Calculated properties

PBE0@PBE predicts that the (010) surface plane of GeSi$_{5}$ (space group Imm2) (hydrogen-terminated film, 5.8 Å thick) has an ionization potential of 5.42 eV.

rVV10 predicts that a sheet of Ge2SbInS5 (space group P3m1) (2 layers) (remark: doubtful) has an ionization potential of 5.27 eV.

DFT (PBEsol) predicts that the (11$\bar{2}$0) surface plane of 9R-ZnS (7.6 Å thick layer) has an ionization potential of 6.15 eV. Measurements on ZnS (phase not stated) find an ionisation energy of 7.5 eV.

PBEsol+D3(BJ) predicts that a sheet of BiSb3Se2Te4 (space group Cm) (1 layer) has an ionization potential of 5.11 eV.

WC gives the (010) surface plane of TiSc$_{2}$SiO$_{7}$ (space group Cm) (4.3 Å thick layer) an ionization potential of 5.30 eV.

DFT (PBEsol) gives a (100) slab of cesium scandium fluoride (CsScF4) (space group I-4m2) (8.1 Å thick) an ionization potential of 8.04 eV.

DFT (LDA) predicts that a nanosheet of PtSnS$_{2}$Se$_{2}$ (space group Pm) (2 layers thick) (remark: doubtful) has an ionization potential of 6.12 eV.

DFT (r2SCAN) gives the (110) surface of NaNO2 (space group Imm2) (11.9 Å film) an ionization potential of 6.02 eV.

r2SCAN+rVV10 predicts that a nanosheet of WSeTe (space group P6$_{3}$mc) (1 monolayer) (remark: doubtful) has an ionization potential of 4.73 eV.

HSE03 predicts that the (100) surface of La2Si3N4O3 (space group P-421m) (11.7 Å film) has an ionization potential of 4.60 eV.

HSE06@PBE predicts that the (100) surface plane of AlGa$_{2}$As$_{3}$ (space group Imm2) (6.1 Å thick layer) has an ionization potential of 5.52 eV.

PBEsol+D3 gives the (110) surface plane of zinc blende InP (space group F$\bar{4}$3m) (8.4 Å thick layer) an ionization potential of 5.20 eV. In the lab, it shows an ionisation energy of 5.69 eV (zincblende, (110) face, 300 K, photoemission).

HSE06@PBE gives a nanosheet of BN (space group Fmm2) (5 layers thick) an ionization potential of 6.68 eV.

PBE+D3(BJ) gives the (100) surface plane of AgLi$_{2}$Sb (space group Cmcm) (4.0 Å thick layer) an ionization potential of 2.81 eV.

DFT (r2SCAN) predicts that the (11-20) surface of CdSnTe3 (space group R3m) (8.9 Å film) has an ionization potential of 5.00 eV.

DFT (PBEsol) predicts that the (0001) surface plane of ε-Lu$_{2}$S$_{3}$ (6.0 Å thick layer) has an ionization potential of 4.72 eV.

DFT (PBE) predicts that the (100) surface plane of CuLaOSe (space group P4/nmm) (8.1 Å thick layer) has an ionization potential of 3.62 eV.

DFT (LDA) predicts that the (111) surface plane of cuprite (Cu$_{2}$O) (7.5 Å thick layer) has an ionization potential of 5.27 eV. As measured, the (111) surface of Cu2O (Pn-3m) has an ionisation energy of 5.62 eV (cuprite, simple cubic, (111) face, 300 K, photoemission with 6 eV laser light).

DFT (PBE) gives the (110) surface plane of NbCrO$_{4}$ (space group I4$_{1}$md) (9.4 Å thick layer) an ionization potential of 6.00 eV.

HSE06@PBE gives the (10$\bar{1}$0) surface plane of 2H-AlAuO$_{2}$ (10.2 Å thick layer) an ionization potential of 5.39 eV.

r2SCAN+rVV10 gives a nanosheet of 2H-WS$_{2}$ (4 layers thick) an ionization potential of 5.38 eV. In experiments on WS2 (R3m), the ionisation energy is 5.74 eV (film, 1 layer).

DFT (PBEsol) gives the (110) surface plane of zinc blende HgSe (13.0 Å thick layer) an ionization potential of 5.24 eV. Experiment gives HgSe (F-43m) an ionisation energy of 5.8 eV (photoelectric threshold).

HSE06@PBE predicts that a sheet of Janus SnSSe (space group P3m1) (3 layers) (remark: doubtful) has an ionization potential of 6.83 eV.

HSE06@PBE gives the (11-20) surface of CsBiF6 (space group R-3) (8.2 Å film) an ionization potential of 11.50 eV.

DFT (PBE) gives the (11$\bar{2}$0) surface plane of HgCdS$_{2}$ (space group R3m) (8.3 Å thick layer) an ionization potential of 5.77 eV.

DFT (PBE) predicts that the (110) surface plane of TiO$_{2}$(B) (3.6 Å thick layer) has an ionization potential of 7.51 eV. When TiO2 (P42/mnm) is measured, the ionisation energy is 7.67 eV (single crystal, (110) face, UPS work function plus XPS valence-band edge).

DFT (PBE) gives the (010) surface plane of Si$_{2}$N$_{2}$O (space group Cmc2$_{1}$) (11.0 Å thick layer) an ionization potential of 6.57 eV.

DFT (PBEsol) gives the (100) surface plane of tetragonal Cu$_{2}$BaS$_{2}$ (3.9 Å thick layer) an ionization potential of 2.25 eV.

DFT (PBE) gives the (100) surface plane of TiZrO$_{4}$ (space group Pmn2$_{1}$) (7.8 Å thick layer) an ionization potential of 7.33 eV.

DFT (PBEsol) gives the (11-20) surface of InAl2P2As (space group P3m1) (8.0 Å film) an ionization potential of 5.48 eV.

DFT (r2SCAN) gives the (010) surface plane of TiZnO$_{3}$ (space group Pna2$_{1}$) (5.1 Å thick layer) an ionization potential of 6.83 eV.

r2SCAN+D3(BJ) predicts that the (11-20) surface of Ca2PI (space group R-3m) (17.2 Å film) has an ionization potential of 3.95 eV.